{"formula": "rhombohedral MoSeTe", "sg": "R3m", "xc": "PBE+D3(BJ)", "unit-cell parameter a [angstrom]": 3.390, "c-axis length [angstrom]": 19.69, "density [g cm⁻³]": 7.688, "average nearest-neighbour interatomic distance [angstrom]": 2.594}
{"formula": "cubic SnS₂", "sg": "Fd-3m", "xc": "LDA", "volume per atom [Å³/atom]": 22.3}
{"formula": "orthorhombic Sc₂InAl₂N₅", "sg": "Immm", "xc": "r2SCAN", "unit-cell parameter a [angstrom]": 3.094, "b lattice parameter [angstrom]": 4.439, "c-axis length [angstrom]": 15.40, "density [g cm⁻³]": 5.162, "average nearest-neighbour interatomic distance [angstrom]": 2.122, "minimum first-shell distance around Sc [angstrom]": 2.130}
{"formula": "monoclinic HfTi₂", "sg": "C2/m", "case": "+1.2% uniaxial strain parallel to [001]", "xc": "PBE", "unit-cell parameter a [angstrom]": 10.90, "b lattice parameter [angstrom]": 3.050, "c-axis length [angstrom]": 7.154, "density [g cm⁻³]": 7.892, "average nearest-neighbour interatomic distance [angstrom]": 2.922, "minimum first-shell distance around Hf [angstrom]": 2.948}
{"formula": "HfTiSi2", "sg": "Pmmm", "xc": "PET-OMat-S (machine-learned potential)", "volume per atom [Å³/atom]": 16.2}
{"formula": "orthorhombic NaLiIn₂Se₄", "sg": "C222₁", "xc": "PBEsol", "directionally averaged hole effective mass (harmonic mean) [m_0]": 0.570}
{"formula": "rhombohedral In₆GaP₇", "sg": "R3m", "xc": "SevenNet-0 (machine-learned potential)", "volume per atom [Å³/atom]": 25.6}
{"formula": "tetragonal LiNbO₃", "sg": "P4mm", "experimental value": "LiNbO3 (R3c): electronic permittivity 4.5 (single crystal, at 1060 nm, square of refractive index at 1.06 um)", "xc": "PBE", "minimum optical phonon frequency ω_min at the Γ point (imaginary modes negative) [cm-1]": 168.0, "one-third of the trace of the high-frequency dielectric tensor": 4.551}
{"formula": "SbAs", "sg": "R3m", "case": "+1.5% shear strain between [11-20] and [0001]", "xc": "SevenNet-l3i5 (machine-learned potential)", "minimum optical phonon frequency ω_min at the Γ point (imaginary modes negative) [cm-1]": 127.1}
{"formula": "cubic Laves phase Au₂Pb", "case": "biaxially strained by +1.2% in the (110) plane", "experimental value": "unstrained Au2Pb (Fd-3m): volume 20.75 Å³/atom (diffraction)", "xc": "SevenNet-0 (machine-learned potential)", "volume per atom [Å³/atom]": 22.4}
{"formula": "HfSeTe", "case": "sheet, +0.75% biaxial strain in its plane", "xc": "RPBE", "ΔE vs. the undeformed cell [meV per atom]": 0.647, "mean in-plane stress (σxx + σyy)/2 (negative in compression) [N/m]": 0.436}
{"formula": "rhombohedral Zr₂Ti₃N₅", "sg": "R-3m", "xc": "r2SCAN", "electronic density of states near the Fermi level (within about 0.2 eV) [states/eV per atom]": 0.397}
{"formula": "monoclinic SnGeSi₄O₁₂", "sg": "C2", "case": "at 4 GPa", "xc": "PET-OMat-S+D3(BJ) (machine-learned potential)", "volume per atom [Å³/atom]": 12.3}
{"formula": "rhombohedral ScAlO₃", "sg": "R3c", "case": "biaxially strained by +1% in the (0001) plane", "xc": "PBE", "directionally averaged hole effective mass (harmonic mean) [m_0]": 1.047, "ΔE vs. the undeformed cell [meV per atom]": 2.646, "avg. in-plane stress (+ = tension) [GPa]": 4.487}
{"formula": "MnFe5", "sg": "P-3m1", "case": "+0.75% biaxial strain in the (0001) plane", "xc": "MEAM (force field)", "volume per atom [Å³/atom]": 11.9}
{"formula": "rhombohedral HfNCl", "sg": "R-3m", "case": "biaxially strained by +1% in the (0001) plane", "xc": "PBE+D3(BJ)", "minimum optical phonon frequency ω_min at the Γ point (imaginary modes negative) [cm-1]": 107.5, "one-third of the trace of the high-frequency dielectric tensor": 5.129, "mean long-wavelength refractive index": 2.265, "ne − no": -0.359}
{"formula": "rhombohedral CsYF₄", "sg": "R-3m", "xc": "PBEsol", "remark": "without LO-TO splitting", "highest-frequency Γ mode without LO–TO splitting [cm-1]": 456}
{"formula": "MgCdTe2", "sg": "P3m1", "case": "+1.5% uniaxial strain along [11-20]", "xc": "PET-MAD-S 1.6 (machine-learned potential)", "volume per atom [Å³/atom]": 34.6}
{"formula": "LiMg6InO8", "sg": "P4/mmm", "xc": "PBE", "density [g cm⁻³]": 4.083, "average nearest-neighbour interatomic distance [angstrom]": 2.090, "unit-cell parameter a [angstrom]": 4.305, "c-axis length [angstrom]": 8.681, "mean bond length between the In site and its 6 nearest neighbours [angstrom]": 2.147}
{"formula": "trigonal Pt₂Co₃AgAl₆", "sg": "P-3m1", "xc": "PET-OMat-S (machine-learned potential)", "remark": "without LO-TO splitting", "highest-frequency Γ mode without LO–TO splitting [cm-1]": 311}
{"formula": "hexagonal GaB₅N₆", "sg": "P-62m", "case": "biaxially strained by -2.4% in the (11-20) plane", "xc": "LDA", "computed min. direct gap [eV]": 3.757}
{"formula": "tetragonal SrCaSn₂O₆", "sg": "P4/mmm", "xc": "PBE", "computed VBM–CBM gap [eV]": 1.21}
{"formula": "monoclinic GeSi₃O₈", "sg": "C2", "xc": "GLLB-SC", "computed min. direct gap [eV]": 8.302}
{"formula": "Bi2FeAlO6", "sg": "C2/m", "xc": "HSE03", "computed VBM–CBM gap [eV]": 0.00}